First-principles data

formula & symmetry & system & functional & calculated band gap [eV] & measured \\
\hline
Rb2GeS3 & C2/m & - & r2SCAN+rVV10 & 2.63 & - \\
B1 Cu2 In1 S4 & I-4 & - & HSE06 & 2.44 & - \\
Mg2BiN & R-3m & - & HSE06 with spin-orbit coupling & 0.00 & - \\
Ba2 Se2 Te1 & I4/mmm & - & HSE06 & 1.97 & - \\
diantimony pentoxide & C2/c & - & HSE06 & 2.40 & Sb2O5 (phase not stated): band gap 3.0 eV (anodic passive film on the metal) \\
Zn3Mo2O9 & Cmcm & no spin & r2SCAN & 3.27 & - \\
Mg1 S4 Zn3 & P-43m & - & HSE06 & 3.51 & Zn0.75Mg0.25S (alloy, P63mc): band gap 3.95 eV (film, 300 K, optical transmission) \\
Bi1 La3 O7 & Cmcm & - & HSE06 & 2.72 & - \\
Hg1 Mg1 Te4 Zn2 & I-42m & - & HSE06 with spin-orbit coupling & 1.58 & - \\
Ir1 Mn1 O4 & Cmmm & - & HSE06 & 0.00 & - \\
Li2B12H12 & Fm-3 & - & HSE06 & 6.61 & - \\
Ag2Ga2Te3S & C2 & - & an optimally tuned hybrid with spin-orbit coupling & 1.65 & - \\
Al2 Ge1 Zr1 & I4/mmm & - & r2SCAN & 0.00 & - \\
As2 Ca1 Ni1 & P2₁/m & - & r2SCAN & 0.00 & - \\
AgZnGaTe3 & Cm & - & HSE06 & 0.93 & - \\
Al1 Ni1 O8 W2 & P1 & - & r2SCAN+U & 1.41 & - \\
Ge2 S1 Se1 & P-1 & - & HSE06 & 1.54 & Ge2 S1 Se1 (alloy, Pnma): band gap 1.38 eV (polarised absorption and photoreflectance) \\
LiNbO2 & P63/mmc & - & HSE06 & 2.41 & - \\
cubic caesium perchlorate & - & - & r2SCAN & 6.31 & - \\
anticotunnite lithia & - & - & HSE06 & 7.49 & Li2O (Fm-3m): optical gap 6.6 eV (optical absorption) \\
K2 Na1 Sb1 & Cmcm & - & HSE06 & 0.88 & - \\
Magnéli phase trivanadium pentoxide & P2/c & - & HSE06 & 1.92 & optical gap 0.62 eV (298 K) \\
CuGa3P2Se2 & P-4m2 & - & HSE06 & 1.63 & - \\
cubic yttrium(III) oxide & Ia-3 & - & HSE06 & 5.65 & band gap 5.6 eV (cubic) \\